DFT results

Within r2SCAN+D3(BJ), SbB5N6 (space group P-6m2) is found to have a volume of 10.9 A^3/atom. NiMnCl2I2 (space group Cm) (uniaxial strain ε = +2.4% along [001]) was studied in r2SCAN+rVV10, where its magnetic moment equals 1.17 μB/atom. perovskite YGaO3 (space group Pnma) was studied in PBEsol, where its K_0 equals 192 GPa. zinc-blende AlAs (space group F-43m) was studied in TPSS, where its volume equals 23.2 A^3/atom. Experiment gives AlAs (F-43m) a volume of 22.67 Å³/atom (diffraction). TiNb2HfC4 (space group C2/m) (+2.4% (001) biaxial strain, out-of-plane dimension fixed) was studied in PBE, where its theoretical band-gap energy equals 0.00 eV. Within PBE, a two-dimensional crystal of Ge2PBr (uniaxial ε = +2.4% along the shortest lattice translation) is found to have an in-plane strain perpendicular to the loading direction of -0.754 %. InScSiS (space group P3m1) was studied in PBE+D3(BJ), where its Fermi-surface average of v_F equals 2.623 10⁵ m/s, its G_Hill equals 22.54 GPa, its polycrystalline Young's modulus (Hill) equals 59.31 GPa, its elastic modulus C11 equals 91.09 GPa, its elastic modulus C12 equals 56.34 GPa and its elastic modulus C13 equals 15.44 GPa. TaNbO5 (space group P21/m) (+0.8% biaxial strain in the (001) plane) was studied in PET-MAD-S 1.6 (machine-learned potential), where its volume equals 14.0 A^3/atom.